DFT results

r2SCAN+rVV10 predicts that orthorhombic scandium titanium tin oxide (Sc2TiSnO6) (space group Ibca, #73) has a volume of 12.4 Å³/atom.
DFT (r2SCAN) predicts that a (10-16) slab of hexagonal titanium manganese antimonide (Ti2MnSb3) (space group P63/mmc, #194) has a work function of 4.33 eV.
DFT (r2SCAN) predicts that orthorhombic BiVO4 (bismuth vanadate) (space group Ama2, #40) has a formation energy of -1.96 eV/atom.
G0W0 with the Wannier-Mott model (from r2SCAN) gives orthorhombic indium gallium sulfide (InGaS3) (space group Cmc21, #36) (remark: with the binding by the Wannier-Mott model) an energy of the lowest direct exciton by G0W0 and the Bethe-Salpeter equation of 3.09 eV.
Experiment gives CuCrO2 (R-3m) a volume of 10.91 Å³/atom (diffraction). r2SCAN+U+rVV10 gives delafossite cuprous chromite a volume of 10.8 Å³/atom.
r2SCAN+rVV10 gives Mg2Cr2S5 (space group P-6m2) a formation energy of -1.16 eV/atom.
As measured, AlO(OH) (boehmite, Cmcm) has a formation enthalpy of -2.55 eV/atom (298 K). DFT (r2SCAN) gives orthorhombic AlO(OH) (aluminum oxyhydroxide) (space group Pca21, #29) a formation energy of -2.47 eV/atom.
r2SCAN+U gives cubic vanadium molybdenum oxide (V3MoO6) (space group Ia-3, #206) a bulk modulus of 212 GPa.
DFT (r2SCAN) gives cubic Ge2ClF3 (space group P213, #198) a theoretical band gap of 4.24 eV.
DFT (r2SCAN) gives triclinic lithium niobium oxide (Li5NbO4) (space group P-1, #2) a net magnetic moment of 0.00 μB/atom.
DFT (r2SCAN) gives tetragonal MgVCrCuZnSn (space group P4/mmm, #123) a formation energy of 0.01 eV/atom.
DFT (r2SCAN) gives triclinic CuZrO3 (copper zirconate) (space group P-1, #2) a volume of 13.2 Å³/atom.